When TaPF (space group P3m1) is calculated with PBE+D3(BJ), the E_form is -0.98 eV per atom. When Na2NdCrSb2 (space group C2/m) is calculated with PBE, the E_form is -0.30 eV per atom. When hexagonal NbMoN₂ (space group P6₃/mmc) is calculated with LDA, the E_form is -1.16 eV per atom. When MgZnAs2O7 (space group C2) is calculated with PBEsol, the E_form is -1.65 eV per atom. We ran PET-MAD-S 1.6 (machine-learned potential) on InGaAl4N6 (space group Cm) and found that its E_form is -1.19 eV per atom. When rhombohedral PtFe (space group R3̄m) is calculated with MACE-MPA-0 (machine-learned potential), the E_form is -0.13 eV per atom. Measurements on PtFe (P4/mmm) find a formation enthalpy of -46 kJ/mol (high-temperature direct synthesis calorimetry). We ran RPBE on orthorhombic Au₂Se₃ (space group Fdd2) and found that its E_form is 0.13 eV per atom. When monoclinic LaY₂LuO₆ (space group Pm) is calculated with PBE (remark: doubtful: it includes the strain energy of another functional's geometry), the E_form is -3.51 eV per atom. We ran PBEsol on cubic Nb₆AlSb (space group Pm3̄) and found that its E_form is -0.25 eV per atom. We ran BLYP on tetragonal TiMn₄Al₈ (space group I4/mmm) and found that its E_form is -0.30 eV per atom. When monoclinic Ga₄SeS₃ (space group Pm) is calculated with PBEsol, the E_form is -0.56 eV per atom. When hexagonal WTaTe₄ (space group P6̄m2) is calculated with rev-vdW-DF2, the E_form is -0.17 eV per atom.